Simulation summary

Si₄C₃Ge (No. 121), uniaxial strain ∥ [001]: +0.8% by HSE06 => theoretical band gap 0.82 eV
RbKAgP (P21/m) by PET-MAD-S 1.6 (machine-learned potential) => volume 29.6 Å³/atom
ordered Cd₀.₅Hg₀.₅Se (No. 122) by PET-OMAD-S (machine-learned potential) => lowest optical phonon at the zone centre (negative if imaginary) 24.85 cm⁻¹
V₂TiBaO₈ (No. 12) by PBEsol (remark: without LO-TO splitting) => highest zone-center phonon frequency 952 cm-1
TaAs (No. 109) by PET-OMAD-S (machine-learned potential) => volume 17.1 Å³/atom
TlHF₂ (No. 166) by r2SCAN => theoretical band gap 4.05 eV
Be2SSe (I-42d) by HSE06 => theoretical band gap 3.72 eV
InY₇O₁₂ (No. 6) by r2SCAN => volume 12.8 Å³/atom
SbSO (No. 139), uniaxial strain ∥ [110]: +1% by HISS (remark: without LO-TO splitting) => highest zone-center phonon frequency 567 cm-1
AlTeSe (No. 1), in the ScTeSe lattice by HSE06 => theoretical band gap 0.91 eV
Ga₃InP₃Sb (No. 6), [010], [100] shear strain component = +6.75% by BEEF-vdW => energy relative to the unstrained cell 12.34 meV/atom, shear stress 2.373 GPa
AgRbH₂Br₄ (No. 23) by PBEsol+D3 => volume 25.7 Å³/atom
ordered GaP₀.₅Sb₀.₅ (No. 8) by PBEsol+D3(BJ) => volume 23.6 Å³/atom
YNbO4 (P21/c) by r2SCAN => density 5.187 g/cm³, mean distance to the nearest neighbour 2.010 Å, lattice constant a 5.835 Å, lattice constant b 4.971 Å, lattice constant c 5.787 Å, β of the conventional cell 110.3 °; vs experiment: YNbO4 (C2/c): density 5.52 g/cm³
Cu₂LiCsBr₄ (No. 23) by vdW-DF3-opt1 => mean electron effective mass 0.52 m_e
FeSr₂H₆ (No. 225) by PBEsol => volume 11.0 Å³/atom
ordered Hg₀.₇₅Zn₀.₂₅Te (No. 38), at a pressure of 1 GPa by MACE-MPA-0+D3(BJ) (machine-learned potential) => volume 32.8 Å³/atom
TaO (R-3m), at 8 GPa by vdW-DF3-opt1 => volume 10.6 Å³/atom; vs experiment: TaO (Fm-3m) at ambient pressure: volume 10.50 Å³/atom (diffraction)
TiNbGe (No. 139) by r2SCAN => phonon-limited resistivity at 300 K 25.3 μΩ cm
ordered Zr₂Sn₀.₂₅Ge₀.₇₅ (No. 107) by LDA (remark: doubtful: it includes the strain energy of another functional's geometry) => formation energy -0.66 eV/atom
SrAu3 (R-3m) by PBEsol => resistivity times mean free path, ρλ (mean over directions) 15.96 10⁻¹⁶ Ω m², resistivity times mean free path, ρλ (in the basal plane) 13.01 10⁻¹⁶ Ω m², resistivity times mean free path, ρλ (along c) 29.29 10⁻¹⁶ Ω m², Poisson's ratio (Hill average) 0.342, longitudinal speed of sound in a polycrystal 2.736 km/s, transverse speed of sound in a polycrystal 1.340 km/s
Ba2SeH2 (P-3m1) by MACE-MPA-0 (machine-learned potential) (remark: without LO-TO splitting) => highest zone-center phonon frequency 752 cm-1
InAuGe₂O₆ (No. 146) by r2SCAN+rVV10 => formation energy -1.28 eV/atom
PdSn₃Ba (No. 107) by r2SCAN+D3(BJ)-ATM => density of states within about 0.2 eV of the Fermi level 0.324 states/eV per atom